Computed values

PBEsol predicts that orthorhombic Ba2Mg2SeS3 [Pmm2, #25] (+2% [001] uniaxial strain) has a calculated VBM–CBM gap of 1.9 eV.

WC gives Sc4YAlN6 [Amm2] a calculated VBM–CBM gap of 0.2 eV.

GW (G0W0 from HSE06) predicts that Cs2KCuF6 [Fm-3m] (-2.4% biaxial strain in the (111) plane) has a calculated VBM–CBM gap of 6.6 eV.

LDA predicts that Ca2Tl3Al [Cm] has a calculated VBM–CBM gap of 0.0 eV.

PBEsol predicts that Sn3Ge5 [P-4m2] (+0.75% biaxial strain in the (110) plane) has a calculated VBM–CBM gap of 0.0 eV.

WC gives Al2Ga2N2AsSb [Pmm2] a calculated VBM–CBM gap of 0.0 eV.

WC gives orthorhombic BaHfAu2Ga2 [Amm2, #38] a calculated VBM–CBM gap of 0.0 eV.

HSE06 predicts that InGaAl3As5 [R3m] (on the lattice of InGaAl3P5) has a calculated VBM–CBM gap of 1.3 eV.

HSE06 predicts that HgInCl [F-43m] has a calculated VBM–CBM gap of 0.6 eV.

HSE06 predicts that orthorhombic Al2NP [Pmn2_1, #31] has a calculated VBM–CBM gap of 1.1 eV.

r²SCAN+D3(BJ)-ATM gives orthorhombic Ca2MgTe2S [Immm, #71] a calculated VBM–CBM gap of 2.4 eV.

HSE06 gives orthorhombic LaTlOSe2 [Aem2, #39] (cell parameters taken from LaInOSe2) a calculated VBM–CBM gap of 1.5 eV.

optB88-vdW predicts that Hg2Cd4TeSSe4 [Cm] has a calculated VBM–CBM gap of 0.0 eV.

HSE06 predicts that geikielite (MgTiO3) [R-3, #148] (-1.2% [1-100] uniaxial strain) has a calculated VBM–CBM gap of 5.3 eV. Experiment gives unstrained MgTiO3 (R-3) a band gap of 3.7 eV (298 K).

r²SCAN gives ScVO4 [P2/c] (at 3 GPa) a calculated VBM–CBM gap of 2.2 eV. Experimentally, ScVO4 (I41/amd) at ambient pressure has an optical gap of 3.49 eV (77 K, lowest band of the luminescence excitation spectrum).

PBE0-1/3 predicts that cubic CaHfF6 has a calculated VBM–CBM gap of 11.2 eV.